DFT results

MEAM (force field) gives monoclinic Co3Mn in P2/m, no. 10 (remark: without LO-TO splitting) a highest optical phonon frequency at Γ of 263 cm-1.
PBE predicts that tetragonal Cl2HgNa in P4/mmm, no. 123 has a crystal density of 4.684 g/cc, an average nearest-neighbor distance of 2.856 Å, a lattice parameter a of 4.275 Å, a c-axis length of 5.712 Å and an average of the 6 shortest interatomic distances from the Hg site of 2.967 Å.
LDA predicts that orthorhombic ordered SnS0.5Se0.5 in Amm2, no. 38 has a mh* (harmonic average over directions) of 0.090 m0.
revPBE predicts that orthorhombic As3BiSe2Te4 in Imm2, no. 44 has a ΔHf of 0.07 eV per atom.
BLYP predicts that Ruddlesden-Popper O4Sr2Zr in I4/mmm, no. 139 (-4.5% biaxial strain in the (001) plane) has a volume of 15.4 Å³/atom.
GFN1-xTB (tight binding) predicts that Sn6S in P-31c has a bulk elastic modulus of 134 GPa.
PBEsol gives hexagonal AlP in P-6m2, no. 187 a mean density of states in a window of roughly ±0.2 eV centred on EF of 0.316 states/eV per atom, a ⟨vF⟩ of 11.30 10⁵ m/s and a ΔE relative to the WZ phase of 406.3 meV per atom.
PBEsol predicts that tetragonal O6SnSr2Ti in I4/m, no. 87 has a crystal density of 5.805 g/cc, an average nearest-neighbor distance of 2.092 Å and a lattice parameter a of 5.585 Å.
mBJ predicts that tetragonal BaMoS4 in I41/a, no. 88 has a calculated minimum direct energy gap of 1.335 eV.
revTPSS gives orthorhombic CrSb2 in Pnn2, no. 34 (-3.6% uniaxial strain along [010]) a net magnetization of 0.00 μB per atom. Measurements on unstrained CrSb2 (I4/mcm) find a saturation moment per atom of 0.4 μB (saturation moment).
PBEsol gives InGaAlSb3 in Imm2 (+1% biaxial strain in the (100) plane) a longest center-to-vertex distance in the Al coordination polyhedron of 2.694 Å and a strain perpendicular to the (100) plane of -0.617 %.
LDA gives cubic CPtSi in F-43m, no. 216 a mean density of states in a window of roughly ±0.2 eV centred on EF of 0.433 states/eV per atom and a ⟨vF⟩ of 5.547 10⁵ m/s.
WC predicts that hexagonal AlHfW in P-6m2, no. 187 (on the lattice of TiWAl) has a calculated band gap of 0.00 eV.
PBEsol gives trigonal C2Na2Pd in P-3m1, no. 164 (+2% biaxial strain in the (0001) plane, other dimensions held) a min. optical phonon freq. at Γ (imag. as negative) of 82.31 cm-1.
MACE-MPA-0 (machine-learned potential) predicts that monoclinic NbO8TiV2 in C2/m, no. 12 (+0.8% biaxial strain in the (010) plane) has a volume of 11.2 Å³/atom.
PBE predicts that trigonal ordered MoSe0.25Te1.75 in P3m1, no. 156 (+0.5% biaxial strain in the (0001) plane) has a mh* (harmonic average over directions) of 1.432 m0.
LDA predicts that hexagonal B3Ru2 in P63/mmc, no. 194 (+0.5% biaxial strain in the (0001) plane) has a volume of 9.2 Å³/atom. When unstrained B3Ru2 (P63/mmc) is measured, the volume is 9.36 Å³/atom (diffraction).
PET-OMat-S (machine-learned potential) predicts that monoclinic CoGe4Ni2Pd in Pm, no. 6 (-2.4% biaxial strain in the (001) plane) has a ΔE vs. the undeformed cell of 9.979 meV per atom and a mean in-plane stress σ∥ (positive = tensile) of -4.792 GPa.
r2SCANh+D4 gives tetragonal ordered AgGa0.5Al0.5S2 in I-4, no. 82 (+1.6% biaxial strain in the (001) plane) a calculated band gap of 2.64 eV.
WC predicts that trigonal CMoN2Ti2 in P-3m1, no. 164 (+2.4% uniaxial strain along [1-100], other dimensions held) has a mean density of states in a window of roughly ±0.4 eV centred on EF of 0.420 states/eV per atom.
PBE predicts that rutile-type CaCl2 has a volume of 29.1 Å³/atom. Experimentally, CaCl2 (Pnnm) has a volume of 28.09 Å³/atom (diffraction).
PBE gives orthorhombic HfO8Sn3 in Cmmm, no. 65 a longest center-to-vertex distance in the Sn coordination polyhedron of 2.100 Å.
r2SCAN gives orthorhombic In2N6ScY3 in Pmmm, no. 47 (+3% biaxial strain in the (001) plane) a mean in-plane stress σ∥ (positive = tensile) of 10.43 GPa.
r2SCAN predicts that trigonal CGe in P3m1, no. 156 (-3% biaxial strain in the (0001) plane) has a me* of 0.67 m0.
PBEsol predicts that trigonal C2HfSi in P3m1, no. 156 (remark: without LO-TO splitting) has a highest optical phonon frequency at Γ of 855 cm-1.
HSE06@PBE predicts that trigonal ordered WS0.5Se0.5Te in P3m1, no. 156 (at 2 GPa) has a calculated minimum direct energy gap of 1.573 eV.
PBE+D3(BJ) predicts that Al2SeS in P3m1 has a crystal density of 2.992 g/cc, an average nearest-neighbor distance of 2.382 Å, a lattice parameter a of 3.637 Å, a c-axis length of 15.99 Å and an average of the 4 shortest interatomic distances from the Al site of 2.428 Å.
GFN1-xTB (tight binding) predicts that 10H-CSi in P3m1, no. 156 (+1% uniaxial strain along [1-100]) has a ΔE vs. the undeformed cell of 1.229 meV per atom and a uniaxial tensile stress (negative in compression) of 3.487 GPa.
PET-MAD-S 1.6 (machine-learned potential) gives tetragonal CuF2I2Sc in P4mm, no. 99 (remark: doubtful: it includes the strain energy of another functional's geometry) a ΔHf of -2.19 eV per atom.
PET-OMat-S (machine-learned potential) predicts that orthorhombic PbSi5Sn2 in Cmm2, no. 35 has a Hill shear modulus of 30.14 GPa and a Hill-averaged Young's modulus of 76.80 GPa.
PET-MAD-S 1.6 (machine-learned potential) gives hexagonal PbSn in P63/mmc, no. 194 (remark: without LO-TO splitting) a highest optical phonon frequency at Γ of 90 cm-1.
PBEsol predicts that LiFe6Ge4 in R-3m (+1.5% biaxial strain in the (0001) plane, other dimensions held) (remark: doubtful: the average over energy may be far from the value at the Fermi level itself, and can even change the other way) has a mean density of states in a window of roughly ±0.4 eV centred on EF of 0.773 states/eV per atom and a spin polarization near the Fermi level of -40.98 %.